Calculated properties

* In3La7O2 (Cmmm): r2SCAN net magnetization 0.00 Bohr magnetons per atom
* Mg3O7Ti2 (Cmc21): r2SCAN formation energy -3.12 eV per atom
* CrLaSi2 (Cmcm): r2SCAN maximum local moment m_max 3.17 μB, net magnetization 0.00 T, magnitude of the spin polarization at the Fermi level 0.00 %, energy gain of the FM state over the most stable alternative spin configuration -228 meV per magnetic atom
* Cd3O4Zn(010) surface (Pmn21): r2SCAN+rVV10 (remark: about 0.4 eV more on a face of like energy) ionisation potential from a semi-local functional 5.74 eV, electron affinity (semilocal DFT) 5.52 eV
* Hf2GeSb (Cmcm): r2SCAN atomic volume 20.8 Å^3/atom
* AsB4Mn10P (I422): r2SCAN shear modulus μ 126 GPa, Young modulus 300 GPa
* Li2S4SnZr (P2/c): r2SCAN+D3 volumetric mass density 3.74 g/cm3, energy above the convex hull of competing phases 55 meV atom⁻¹
* cubic FeO3Sr: r2SCAN+U maximum local moment m_max 3.50 μB, net magnetization 0.82 T, magnitude of the spin polarization at the Fermi level 97 %, energy gain of the FM state over the most stable alternative spin configuration 28 meV per magnetic atom [experiment: ordered moment = 2.7 μB (perovskite, for Fe, 77 K, helical spin structure), saturation moment per atom = 0.7 μB (in a saturating field, 4 K, pulsed-field magnetization along [111])]
* Bi3Ga2IrO9 (P-3): HSE06+D3 atomic volume 14.2 Å^3/atom
* half-Heusler DyPdSb: r2SCAN formation energy -1.26 eV per atom
* CuLi11Nb4O48Te8Zr4 (P1): r2SCANh theoretical electronic band gap Eg with SOC included 1.49 eV, energy above the convex hull of competing phases 19 meV atom⁻¹
* Hf2TiAl (I4/mmm), (112) surface: r2SCAN workfunction 4.27 eV